r²SCAN predicts that the (100) surface of Sr2Sb in I4/mmm (4.9 Å film) has a specific surface energy of 0.4 J/m².
r²SCAN gives Cl substituting for S in AgSO4 in P-1 (1 in 6) (remark: doubtful) a substitution energy of 6.2 eV.
r2SCAN+SOC predicts that intermetallic Mg4Rh5Zn in P4/mmm has a N(E) within ~0.2 eV of E_F of 0.564 states/eV per atom.
PET-OMat-S (machine-learned potential) gives intermetallic Ti2TaRu6Al3 in P-3m1 an incompressibility of 212 GPa.
HSE06 gives intermetallic Ag3Cu in P4/mmm a N(E) within ~0.2 eV of E_F of 0.229 states/eV per atom and an average band velocity magnitude at E_F of 13.49 10⁵ m/s.
HSE06 predicts that a neutral Cl interstitial in KTcCl3 in Cc (40-atom cell) (remark: doubtful) has a computed widest band gap in the vicinity of the Fermi level of 1.256 eV.
AM05 predicts that a neutral Zn vacancy in ZrTiZn4 in F-43m (24-atom cell) (remark: doubtful) has a net spin magnetization integrated over the cell of 7.56 Bohr magnetons.
HSE03 gives the (110) facet of intermetallic Hf2Pd2Au in Cmcm (9.3 Å film) a work function Φ of 3.7 eV.
SevenNet-l3i5 (machine-learned potential) predicts that Bi_Sb (site 3 of 4) in HgGa4Sb4Te in R3m (1 in 16) has a substitution energy of 0.3 eV.
TASK gives Au4GeO4 in P42/n an electron effective mass of 0.70 m0.
Measurements on Cs2SnCl6 (Fm-3m) find a volume of 30.77 Å³/atom (diffraction). HSE06 gives Cs2SnCl6 in P-3m1 a V/N of 33 Å³/atom.
HSE06 gives Mn_In (11-fold site) in intermetallic Ni2In3 in P-3m1 (1 in 18) a substitution energy of 0.2 eV.
PBEsol predicts that Co_Ir in intermetallic MnIrPtGa in I-4m2 (1 in 8) has a substitution energy of 0.4 eV.
r²SCAN gives intermetallic Pd4Pt4In in I4/mmm an E_form of -0.2 eV per atom.
LDA+U predicts that a neutral Bi vacancy in PbBiVO5 in P-1 (32-atom cell) has a computed widest band gap in the vicinity of the Fermi level of 1.317 eV and a computed electronic gap between occupied and empty levels of 0.083 eV.
SOGGA gives the niobium aluminum carbide Nb3Al2C in P4132 an E_form of -0.5 eV per atom.
HSE06 predicts that Pd substituting for Mn in PtMn in P4/mmm (1 in 16) (remark: not the ground state) has a N(E) within ~0.4 eV of E_F of 0.245 states/eV per atom, a spin polarization around the Fermi energy of -19.21 %, a net spin magnetization integrated over the cell of 69.83 Bohr magnetons and a highest spin magnetic moment among all atomic sites of 4.337 Bohr magnetons.
HISS predicts that the (010) facet of barium copper oxide Ba2Cu3O5 in Immm (7.9 Å film) has a computed E_gap of 0.0 eV.
r2SCAN-L predicts that PdCuAsO in P4/nmm has a N(E) within ~0.4 eV of E_F of 0.567 states/eV per atom.
vdW-DF3-opt2 gives Si_P (site 1 of 4) in Ga5AlP4As2 in Pm (1 in 8) (remark: doubtful: it includes the strain energy of another functional's geometry) a substitution energy of 1.6 eV.
PBEsol predicts that the magnesium scandium nitride MgSc5N6 in C2/m (remark: without LO-TO splitting) has a highest-frequency Γ mode without LO–TO splitting of 621 1/cm.
HSE06 gives CsO3Br in R3m a computed widest band gap in the vicinity of the Fermi level of 5.929 eV and a computed electronic gap between occupied and empty levels of 5.929 eV.
MS1 gives Vac_La^{0} (site 1 of 2) in lanthanum platinum arsenide LaPtAs in P63/mmc (36-atom cell, from the pure elements) (remark: doubtful: it includes the strain energy of another functional's geometry) an E_f of 4.9 eV.
PBEsol predicts that CsLiTeBr2Cl4 in C2 has an electron effective mass of 1.48 m0.
vdW-DF-cx predicts that a (110) film of intermetallic NiCu4 (about 8 Å thick ({210} on the underlying cubic axes)) has a work function Φ of 4.4 eV.
PBEsol gives the magnesium palladium bismuth antimonide Mg4Pd6BiSb in C2/m a V/N of 17 Å³/atom.
OFR2 predicts that Se_i^{0} in ZrTi3C2Se2 in P3m1 (32-atom cell, from the pure elements) (remark: doubtful: it includes the strain energy of another functional's geometry) has an E_f of 5.9 eV.
PBEsol gives intermetallic MoRh2Cu in I4/mmm (remark: doubtful: it relaxed to a cell whose proportions differ from the given one's by over 8%) a computed E_gap of 0.0 eV.
SevenNet-l3i5+D3(BJ) (machine-learned potential) predicts that Se_S (site 2 of 3) in strontium hafnium sulfide Sr2Hf3S8 in C2/m (1 in 16) has a substitution energy of 0.5 eV.
r2SCAN-L predicts that Sr substituting for Mg (site 2 of 2) in Mg2ScWO6 in R3 (1 in 8) has a N(E) within ~0.4 eV of E_F of 0.552 states/eV per atom.
MEAM (force field) predicts that intermetallic Fe5Al6 in Immm has a minimum optical phonon frequency ω_min at the Γ point (imaginary modes negative) of 101.2 1/cm.
HSE06 predicts that the (100) facet of calcium palladium nickel phosphide CaPdNiP2 in I-4m2 (8.0 Å film) has a N(E) within ~0.2 eV of E_F of 0.297 states/eV per atom.